First-principles data

[r2SCAN meta-GGA] La2Cu2O2SeS (P4mm, #99): volume = 17.5 Å^3/atom
[r2SCAN meta-GGA] La2Ga4O9 (Pbam, #55): volume = 13.2 Å^3/atom
[r2SCAN meta-GGA] CaZrSi2O7 (C2): volume = 12.4 Å^3/atom; vs lab value: volume = 12.38 Å³/atom (diffraction)
[r2SCAN meta-GGA] H-type La2Si2O7: volume = 13.5 Å^3/atom; vs lab value: volume = 13.17 Å³/atom (diffraction)
[r2SCAN meta-GGA] TiSnO4 (I-4m2, #119): volume = 12.6 Å^3/atom
[r2SCAN meta-GGA] Pd2As (Cmc2_1, #36): volume = 15.7 Å^3/atom; vs lab value: volume = 14.98 Å³/atom (diffraction)
[r2SCAN meta-GGA] V3N2 (R-3c, #167): volume = 9.7 Å^3/atom
[r2SCAN meta-GGA] Y2CoIr3 (R-3m): volume = 17.3 Å^3/atom
[r2SCAN+rVV10] HgO2 (C2/m): volume = 14.2 Å^3/atom; vs lab value: HgO2 (Pbca): volume = 14.62 Å³/atom (diffraction)
[r2SCAN meta-GGA] SrInF5 (C2/c, #15): volume = 17.8 Å^3/atom
[r2SCAN meta-GGA] β-NaFeO2-type CdGeN2: volume = 13.1 Å^3/atom
[r2SCAN+rVV10] In7Te10 (R32): volume = 36.3 Å^3/atom; vs lab value: volume = 35.52 Å³/atom (diffraction)
[r2SCAN+rVV10] Cu2HgSiTe2Se2 (Fmm2, #42): volume = 24.9 Å^3/atom
[r2SCAN meta-GGA] Sc3P2 (Pnma, #62): volume = 18.9 Å^3/atom
[r2SCAN meta-GGA] NaGeSbO5 (C2/c, #15): volume = 12.3 Å^3/atom; vs lab value: volume = 12.40 Å³/atom (diffraction)
[r2SCAN meta-GGA] orthorhombic ZnSiO3 pyroxene: volume = 11.1 Å^3/atom; vs lab value: volume = 10.91 Å³/atom (diffraction)
[r2SCAN meta-GGA] CoSnS (Pmn2_1, #31): volume = 16.6 Å^3/atom
[r2SCAN meta-GGA] ScInO3 (R-3, #148): volume = 12.2 Å^3/atom
[r2SCAN meta-GGA] NdTl (Pm-3m): volume = 29.3 Å^3/atom; vs lab value: volume = 28.49 Å³/atom (diffraction)
[r2SCAN meta-GGA] Cs3NaMo2O8 (P-3m1): volume = 20.5 Å^3/atom
[r2SCAN meta-GGA] AgAuGa2O4 (P-6m2, #187): volume = 12.0 Å^3/atom
[r2SCAN+rVV10] TlYSe2 (R-3m, #166): volume = 28.6 Å^3/atom
[r2SCAN+rVV10] CuBr2 (C2/m, #12): volume = 25.1 Å^3/atom; vs lab value: volume = 25.58 Å³/atom (293 K, diffraction)
[r2SCAN meta-GGA] Zn2SiS4 (I-42m, #121): volume = 20.7 Å^3/atom